Simulation summary

Experimentally, Mn3N2 (I4/mmm) has an ordered moment of 3.4 μB (for Mn, 11 K, neutron powder diffraction). According to HSEsol, η-manganese(II) nitride (remark: not the ground state) has a density of states within about 0.2 eV of the Fermi energy of 0.255 states/eV per atom, a near-E_F spin polarization of -24.77 % and a maximum local spin moment of 3.671 Bohr magnetons.
At the PET-MAD-S 1.6 (machine-learned potential) level, the (010) surface of NbVMo3 (space group Cmcm) (15.6 Å film) shows a γ_surf of 2.86 J m-2.
According to PBEsol, the (100) surface plane of intermetallic Fe₃Ni₄Ga (space group I4/mmm, No. 139) (t_film = 3.5 Å) has a WF of 4.66 eV.
According to HISS, a (001)-oriented slab of magnesium copper phosphide (MgCu₄P₂) (~9 Å thick, indexed on the ordered crystal's axes, outermost Mg replaced by Ca) has a computed VBM–CBM gap of 0.00 eV.
According to PBEsol, a neutral native oxygen interstitial (Oᵢ) in BaVO₂H (space group P4/mmm, No. 123) (30-atom host supercell) has a density of states within about 0.4 eV of the Fermi energy of 0.431 states/eV per atom, a near-E_F spin polarization of 50.18 %, a total spin moment m_s of the cell of 11.15 Bohr magnetons and a maximum local spin moment of 1.496 Bohr magnetons.
At the PBEsol level, Na substituting for Ga in zinc-blende GaSb (space group F-43m) (1 in 16) (remark: doubtful: the moment doesn't fit the electron count, so bands are partly filled on this k-mesh) shows a computed gap between the highest occupied and lowest unoccupied levels of 0.000 eV.
According to LDA, a substitutional molybdenum impurity at the zirconium site (MoZr) in aluminum zirconium carbide (Al₄Zr₂C₅) (space group R-3m, No. 166) (1 in every 6 substituted) (remark: doubtful: it includes the strain energy of another functional's geometry) has a ΔE_sub of 2.13 eV.
According to PBEsol, a neutral indium-on-zinc antisite (InZn) in intermetallic Ca₃Au₄Zn₂In₂ (space group P-3m1, No. 164) (33-atom cell, chemical potentials of the pure elements) has an energy of formation of -0.22 eV.
At the evGW@r²SCAN level, Sn₃SiGe₄C₈ (space group Fmm2, No. 42) shows a computed VBM–CBM gap of 2.06 eV.
At the r2SCAN level, the (100) surface of LaScRhSi2 (space group I-4m2) (4.2 Å film) shows a WF of 2.61 eV.
According to PET-OMat-S (machine-learned potential), a neutral vacant gallium site (VGa) (site 1 of 6) in indium gallium antimonide (InGa₆Sb₇) (space group P1, No. 1) (28-atom cell, chemical potentials of the pure elements) has an energy of formation of 1.86 eV.
At the PBEsol level, Rb₃K₃Cd₆AsP₅ (space group P31m, No. 157) shows an energy relative to the composition-weighted average of RbKCd₂P₂ and RbKCd₂As₂ in their P-3m1 forms of 1.026 meV/atom.
At the PBEsol level, a substitutional bismuth impurity at the ruthenium site (BiRu) in strontium calcium ruthenium oxide (Sr₂CaRuO₆) (space group P2₁/c, No. 14) (1 in every 4 substituted) shows a density of states within about 0.4 eV of the Fermi energy of 0.335 states/eV per atom, a near-E_F spin polarization of 63.62 %, a total spin moment m_s of the cell of 4.998 Bohr magnetons and a maximum local spin moment of 0.903 Bohr magnetons.
At the PBEsol level, a neutral Hg vacancy (site 3 of 3) in Cd2Hg3STe4 (space group Cm) (30-atom cell) shows a computed gap between the highest occupied and lowest unoccupied levels of 0.000 eV.
At the HSE06 level, the (110) surface plane of intermetallic MgY₅Sc₄ (space group P4/mmm, No. 123) (t_film = 4.9 Å) shows a density of states within about 0.2 eV of the Fermi energy of 1.391 states/eV per atom.
According to SevenNet-l3i5+D3(BJ) (machine-learned potential), a neutral vacant carbon site (VC) (next to 2 Si and 2 Ti) in TiSi₄C₅ (space group Imm2, No. 44) (50-atom cell, chemical potentials of the pure elements) has an energy of formation of 2.08 eV.
At the PBEsol level, the (11-20) surface of MnCoGe (space group P63/mmc) (8.0 Å film) shows a WF of 4.76 eV.
At the TM level, LaMnRuP2 (space group I-4m2) shows a density of states within about 0.4 eV of the Fermi energy of 0.713 states/eV per atom.
According to vdW-DF3-opt1, the (100) surface of CaRhSb2 (space group P4/nmm) (10.8 Å film) (remark: doubtful) has a density of states within about 0.2 eV of the Fermi energy of 0.501 states/eV per atom.
In the lab, NiWO4 (P2/c) shows a band gap of 2.97 eV (wolframite) and an ordered moment of 2.25 μB (for Ni, by neutron diffraction, on a single crystal). According to HSE06, NiWO₄ (nickel(II) tungstate) (space group P2/c, No. 13) (remark: not the ground state) has a computed widest gap in the density of states around E_F of 3.440 eV, a computed gap between the highest occupied and lowest unoccupied levels of 3.440 eV and a maximum local spin moment of 1.731 Bohr magnetons.
At the HSE06 level, a substitutional bromine impurity at the sulfur site (BrS) in copper gallium aluminum sulfide (Cu₂GaAlS₄) (space group I-42m, No. 121) (1 in every 16 substituted) shows a computed widest gap in the density of states around E_F of 1.812 eV and a computed gap between the highest occupied and lowest unoccupied levels of 0.000 eV.
According to rev-vdW-DF2, a 2D sheet of ordered GeSe₀.₅Te₀.₅ (space group Pmc2₁, No. 26) (1 ML) has a VBM depth below vacuum of 4.46 eV.
According to PBEsol, ScAlInGaO6 (space group R3) has a Θ_D (elastic) of 610.4 K.
At the HSE06 level, the (001) surface of Ba2NiO4 (space group I4/mmm) (19.3 Å film) shows a WF of 3.89 eV.